DFT results

PBEsol predicts that SrCu2O2 [I41/amd] (-2% uniaxial strain along [001]) (remark: without LO-TO splitting) has a highest zone-center phonon frequency of 630 cm-1.
BEEF-vdW gives Ti₂BaO₅ [No. 59] a formation energy of -3.19 eV/atom.
PBEsol predicts that Cd3ZnSeTe3 [Pmm2] has a volume of 31.0 Å³/atom.
r²SCAN predicts that La₂GeMoO₈ [No. 82] (+2.4% biaxial strain in the (001) plane, other dimensions held) has an energy relative to the unstrained cell of 14.68 meV/atom and a mean in-plane stress, positive in tension of 6.755 GPa.
rVV10 gives CsZnSb [P63/mmc] a calculated band gap of 0.22 eV.
RPA@r2SCAN gives InRu₃Mg₂ [No. 65] (remark: doubtful: it includes the strain energy of another functional's geometry) a formation energy of 0.17 eV/atom.
rVV10 gives In2Ga2STe3 [Pm] a shear modulus (Hill average) of 12.99 GPa, a Young's modulus (Hill average) of 32.98 GPa, a highest zone-centre vibration of the computed cell of 247.8 cm⁻¹ and a Poisson's ratio (Hill average) of 0.269.
r2SCAN+D3(BJ)-ATM gives Cd3In2O6 [R3m] a volume of 14.9 Å³/atom.
PET-MAD-S 1.6+D3(BJ) (machine-learned potential) gives ZnMgFr₂I₆ [No. 164] a formation energy of -1.52 eV/atom.
PBEsol predicts that Ca₃AsFBr₂ [No. 123] has an elastic Debye temperature of 309.5 K.
LDA predicts that gamma′-AlPt₃ (remark: without LO-TO splitting) has a highest zone-center phonon frequency of 236 cm-1.
HSE06 gives CdMgRb₂F₆ [No. 225] (+0.75% biaxial strain in the (001) plane) a calculated band gap of 7.32 eV.
PBEsol predicts that P-AlTi₃C (+2.25% uniaxial strain along [110]) has a calculated band gap of 0.00 eV.
PBEsol gives Al₂Ga₂AsSb₃ [No. 8] a lowest optical phonon at the zone centre (negative if imaginary) of 45.48 cm⁻¹.
PBEsol gives Al₂Ga₅P₃Sb₄ [No. 160] (-3% biaxial strain in the (0001) plane) a lowest optical phonon at the zone centre (negative if imaginary) of 27.70 cm⁻¹.
When unstrained TaLaO4 (P21/c) is measured, the highest zone-centre phonon is 832 cm⁻¹ (polycrystal, 97.5% dense, infrared reflectivity fit). r²SCAN gives TaLaO₄ [No. 88] (+3.6% biaxial strain in the (001) plane) (remark: without LO-TO splitting) a highest zone-center phonon frequency of 810 cm-1.
r²SCAN predicts that GaAg₂Ca [No. 166] has a density of states within about 0.2 eV of the Fermi level of 0.367 states/eV per atom, a mean Fermi velocity of 8.600 10⁵ m/s, a Drude plasma energy (mean over directions) of 6.108 eV, a Drude plasma energy (in the basal plane) of 6.624 eV, a Drude plasma energy (along c) of 4.917 eV and a resistivity times mean free path, ρλ (mean over directions) of 12.61 10⁻¹⁶ Ω m².
PBEsol gives Co₂LaB₂ [No. 139] (-1% biaxial strain in the (001) plane) a resistivity times mean free path, ρλ (along c) of 10.54 10⁻¹⁶ Ω m², an energy relative to the unstrained cell of 2.710 meV/atom and a mean in-plane stress, positive in tension of -3.359 GPa.
BEEF-vdW gives InCaGe [No. 156] a formation energy of -0.35 eV/atom.
rVV10 gives InSeF [No. 12] a hole mass (harmonic mean over directions) of 0.703 m_e, a shear modulus (Hill average) of 11.21 GPa, a Young's modulus (Hill average) of 29.83 GPa and a Poisson's ratio (Hill average) of 0.330.
rVV10 predicts that 1T-MoTe₂ (on the lattice of VTe2) has a density of states within about 0.2 eV of the Fermi level of 0.654 states/eV per atom and a mean Fermi velocity of 2.311 10⁵ m/s.
r²SCAN predicts that Al₂NaS₃I [No. 8] (-0.75% biaxial strain in the (001) plane) has a static dielectric constant of 6.5.
SevenNet-0 (machine-learned potential) predicts that ZrMnCu₂Te₄ [No. 42] has a formation energy of -0.26 eV/atom.
SCAN+rVV10 gives InAl4N5 [R-3m] a formation energy of -1.15 eV/atom.